First-principles data

PBEsol predicts that Fe4GaZn (P-1, No. 2) has a density of states within about 0.4 eV of the Fermi level of 0.517 states/eV per atom, a spin polarisation near the Fermi level of 4.96 %, a highest zone-centre vibration of the computed cell of 300.3 cm⁻¹ and a largest spin moment on one atom of 2.265 μB.
PBEsol predicts that Mg2ZnO3 (P-6m2, No. 187) (+1% (0001) biaxial strain) (remark: without LO-TO splitting) has a top optical phonon of 594 cm-1.
LDA+SOC predicts that Hf5Si (R32, No. 155) has a density of states within about 0.2 eV of the Fermi level of 0.741 states/eV per atom.
rVV10 predicts that LaH2I (R-3m, No. 166) has an energy of formation of -1.12 eV/atom.
r²SCAN predicts that Cd7S4TeSe2 (Cm, No. 8) has a volume of 27.6 Å³/atom.
PBEsol gives InVO2 (R-3m, No. 166) (shear strain of +4.5% between the [0001] and [1-100] directions) (remark: without LO-TO splitting) a top optical phonon of 487 cm-1.
r²SCAN gives Ga2Al3O8 (C2/m) (+2% biaxial strain in the (010) plane) a longest distance from Al to its first shell of neighbours of 1.975 Å and a strain normal to the (010) plane of -1.169 %.
r²SCAN predicts that tribarium silicate (I4/mcm, No. 140) has a lattice constant a of 7.298 Å, a lattice constant c of 11.27 Å, a density of 5.752 g/cm³, a mean distance to the nearest neighbour of 2.116 Å and a mean distance from Ba to its 8 nearest neighbours of 2.868 Å. As measured, it has a = 7.302, c = 11.218 Å (diffraction).
PBEsol predicts that Ru4NiPdAl4 (Amm2) (-1.5% uniaxial strain along [001], other dimensions held) has a lowest optical phonon at the zone centre (negative if imaginary) of -49.13 cm⁻¹.
r²SCAN predicts that Zn2HgSe2Te (Cm, No. 8) (shear strain of +2.25% between the [100] and [010] directions) has a lowest optical phonon at the zone centre (negative if imaginary) of 21.34 cm⁻¹.
r²SCAN gives ZnBe4S2Se3 (Imm2, No. 44) (remark: doubtful) a hole mass (harmonic mean over directions) of 0.503 m_e.
HSE06 predicts that Y3PdAg2 (P4/mmm, No. 123) has a lowest optical phonon at the zone centre (negative if imaginary) of 55.71 cm⁻¹.